## cubic PdSi (space group P2$_{1}$3), on the lattice of CoSi
PET-MAD-S 1.6 (machine-learned potential) results
remark: without LO-TO splitting
highest Γ-point phonon frequency: 523 cm-1

## tetragonal BaCaMoWO$_{8}$ (space group I$\bar{4}$)
DFT (PBEsol) results
average electron effective mass: 2.27 m0

## LaSbTe3 (space group P21/m)
DFT (PBE) results
average distance from the Sb site to its 3 nearest neighbors: 2.824 Å

## purple plague (AuAl2) (space group Fm-3m), at 1.5 GPa
DFT (PBEsol) results
unit-cell edge length a: 5.976 Å
mass density: 7.809 g/cm3
mean nearest-neighbor separation: 2.588 Å
min. Au–1NN distance: 2.588 Å
d$_{max}$ from Au to its first coordination shell: 2.588 Å
relative volume change: -1.260 %
measured: AuAl2 (face-centred cubic, Fm-3m) at ambient pressure: a = 6 Å; AuAl2 (fcc, Fm-3m) at ambient pressure: density = 7.71 g/cm³ (X-ray density from lattice constant)

## orthorhombic CuGaPCl (space group I2$_{1}$2$_{1}$2$_{1}$), -1.5% biaxial strain in the (001) plane, other dimensions held
DFT (PBE) results
mean nearest-neighbor separation: 2.318 Å
min. P–1NN distance: 2.213 Å
d$_{max}$ from P to its first coordination shell: 2.291 Å

## NiAs-type MoN (space group P6$_{3}$/mmc), +1% biaxial strain in the (0001) plane, other dimensions held
DFT (r2SCAN) results
mean density of states in a window of roughly ±0.2 eV centred on E$_{F}$: 0.447 states/eV per atom
avg. Fermi velocity v$_{F}$: 7.196 10⁵ m/s

## trigonal In$_{2}$GaSb$_{3}$ (space group P3m1)
MACE-MPA-0 (machine-learned potential) results
single-crystal elastic constant C44: 16.72 GPa
ν (Hill average): 0.305
Vickers hardness H$_{V}$ from an empirical formula: 2.929 GPa
aggregate compressional wave velocity V$_{P}$: 3.575 km/s
transverse wave speed c$_{T}$ in a polycrystalline solid: 1.894 km/s
θ$_{D}$ from the mean sound velocity: 194.5 K

## rhombohedral InAlO$_{3}$ (space group R$\bar{3}$c)
optB86b-vdW results
theoretical band gap E$_{g}$: 2.2 eV

## half-Heusler TaFeSb (space group F-43m)
DFT (r2SCAN) results
average electron effective mass: 0.35 m0

## orthorhombic TaIrO$_{4}$ (space group Cmmm)
DFT (r2SCAN) results
remark: doubtful: it includes the strain energy of another functional's geometry
ΔE$_{f}$: -2.0 eV atom⁻¹

## fcc Cu
RPBE results
mean atomic volume: 12 A^3/atom
measured: volume = 11.81 Å³/atom (diffraction)

## cubic HgCr$_{2}$S$_{4}$ (space group Fd$\bar{3}$m), +0.5% uniaxial strain along [001]
DFT (PBEsol) results
mean atomic volume: 19 A^3/atom

## trigonal Ti$_{3}$CN$_{2}$ (space group P$\bar{3}$m1)
DFT (PBEsol) results
mean atomic volume: 10 A^3/atom

## Sc5GaN6 (space group C2/m)
MACE-MPA-0 (machine-learned potential) results
bulk modulus K: 197 GPa

## tetragonal Al$_{3}$GaP$_{4}$ (space group I422), at 3 GPa
DFT (r2SCAN) results
mean density of states in a window of roughly ±0.2 eV centred on E$_{F}$: 0.314 states/eV per atom

## Mg7ZnO8 (space group P2/m), +3.6% shear strain between [100] and [010]
mBJ results
average electron effective mass: 0.43 m0

## Si3GeGa2 (space group F222), on the lattice of Si3GeTa2
DFT (r2SCAN) results
theoretical band gap E$_{g}$: 0.0 eV

## rhombohedral RbMg$_{2}$BO$_{3}$F$_{2}$ (space group R32)
mBJ results
average electron effective mass: 0.70 m0

## tetragonal NiCoPd (space group I4mm)
DFT (PBE) results
mass density: 9.915 g/cm3
mean nearest-neighbor separation: 2.515 Å
unit-cell edge length a: 2.639 Å
unit cell dimension c: 10.78 Å
average distance from the Ni site to its 4 nearest neighbors: 2.453 Å

## MnRu2Ge (space group Fm-3m)
DFT (PBE) results
mean atomic volume: 14 A^3/atom

## orthorhombic Pb$_{4}$S$_{3}$Se (space group Imm2)
rev-vdW-DF2 results
mean atomic volume: 27 A^3/atom

## tetragonal Tl$_{2}$TaNbO$_{6}$ (space group P4/mmm), +3% uniaxial strain along [110]
DFT (PBE) results
remark: doubtful: so small a gap may close between the k-points
theoretical band gap E$_{g}$: 0.0 eV

## δ-YH$_{2}$
DFT (PBEsol) results
mean density of states in a window of roughly ±0.2 eV centred on E$_{F}$: 0.227 states/eV per atom
avg. Fermi velocity v$_{F}$: 6.314 10⁵ m/s
G$_{Hill}$: 52.53 GPa
VRH-averaged elastic modulus E: 131.3 GPa
single-crystal elastic constant C11: 132.3 GPa
single-crystal elastic constant C12: 64.86 GPa
measured: shear modulus = 56.6 GPa (polycrystal, resonant ultrasound spectroscopy), Young's modulus = 139 GPa (polycrystal, resonant ultrasound spectroscopy)

## trigonal Sn$_{6}$C$_{5}$Ge (space group P3m1), at 4 GPa
DFT-LDA results
unit-cell edge length a: 3.547 Å
unit cell dimension c: 18.32 Å
mass density: 7.029 g/cm3
mean nearest-neighbor separation: 2.184 Å
min. C–1NN distance: 2.146 Å
d$_{max}$ from C to its first coordination shell: 2.165 Å

## GaAl2 (space group P-3m1), +1.2% biaxial strain in the (0001) plane
DFT-LDA results
theoretical band gap E$_{g}$: 0.0 eV

## CrPS$_{4}$, isolated sheet
PBE+U results
largest local magnetic moment (spin contribution): 2.859 μ_B

## monoclinic Mg$_{3}$N$_{2}$O$_{8}$ (space group P2$_{1}$/c)
PBE+D3 results
average electron effective mass: 0.50 m0

## rhombohedral CsBrF$_{6}$ (space group R$\bar{3}$), -1.5% uniaxial strain along [0001]
PBE0@PBE results
theoretical band gap E$_{g}$: 6.1 eV

## anti-Ruddlesden-Popper Ca$_{4}$Sb$_{2}$O (space group I4/mmm)
DFT (PBE) results
hole effective mass (harmonic mean over directions): 0.263 m0

## tetragonal ScTaO$_{4}$ (space group P$\bar{4}$m2), at 10 GPa
DFT (PBEsol) results
hole effective mass (harmonic mean over directions): 1.095 m0

## hexagonal TaSiC$_{2}$ (space group P6$_{3}$mc)
DFT-LDA results
mean density of states in a window of roughly ±0.2 eV centred on E$_{F}$: 0.346 states/eV per atom

## thenardite (Na2SO4) (space group Fddd)
r2SCAN+D4 results
mean atomic volume: 12 A^3/atom
measured: volume = 12.67 Å³/atom (diffraction)